RuNiGe2 (space group P4/mmm); SevenNet-l3i5 (machine-learned potential); volume: 13 Å³ per atom
RuCo (space group P2/m); DFT (LDA) (remark: doubtful); volume: 11 Å³ per atom
PbC3O8 (space group Cmmm); MACE-MPA-0 (machine-learned potential); volume: 10 Å³ per atom
MnP-type chromium monophosphide, +1.5% biaxial strain parallel to (001); DFT-PBEsol; volume: 12 Å³ per atom [experimental value: unstrained CrP (Pnma): volume 12.47 Å³/atom (diffraction)]
NaCrZn3Si (space group C2/m); DFT-PBE; volume: 18 Å³ per atom
Au4In7Bi (space group Amm2), +0.8% biaxial strain parallel to (100); PET-OMat-S (machine-learned potential); volume: 26 Å³ per atom
rock-salt PbS (space group Fm-3m), at 2 GPa; DFT-PBE; volume: 26 Å³ per atom [experimental value: PbS (Fm-3m) at ambient pressure: volume 25.98 Å³/atom (200 K, diffraction)]
AuIn (space group Pm-3m); DFT-PBE; volume: 22 Å³ per atom
Hg2MgSeTe2 (space group I-4m2); DFT-PBEsol; volume: 32 Å³ per atom
NbWTe4 (space group P-6m2); rev-vdW-DF2; volume: 26 Å³ per atom
AlB7As8 (space group Imm2); DFT (LDA); volume: 19 Å³ per atom
SnGe (space group R-3m), +1% biaxial strain in the (0001) plane; DFT-PBEsol; volume: 29 Å³ per atom
NbWMo2S8 (space group Pmm2), +1.6% uniaxial strain along [100]; rev-vdW-DF2; volume: 18 Å³ per atom
Y3CrB7 (space group Cmcm); DFT-PBE; volume: 12 Å³ per atom
Y2TiSiO7 (space group Cm); DFT-PBEsol; volume: 14 Å³ per atom
otavite (cadmium(II) carbonate) (space group R-3c); DFT-r2SCAN; volume: 12 Å³ per atom [experimental value: volume 11.39 Å³/atom (diffraction)]